Sr2CoMoO6 (I4/m): calculated and measured properties

Formation energy: calculated: r2SCAN -2.559 eV/atom; PBEsol -2.341 eV/atom | experiment: -2423 kJ/mol, or -2.511 eV/atom (formation enthalpy, powder, 298.15 K, drop solution calorimetry)
Lattice constant c: calculated: r2SCAN 8.124 Å | experiment: 7.948 Å (tetragonal double perovskite, 298 K, neutron powder diffraction); 7.947 Å (295 K, neutron powder diffraction)
Lattice constant a: calculated: r2SCAN 5.493 Å | experiment: 5.562 Å (295 K, neutron powder diffraction); 5.565 Å (tetragonal double perovskite, 298 K, neutron powder diffraction)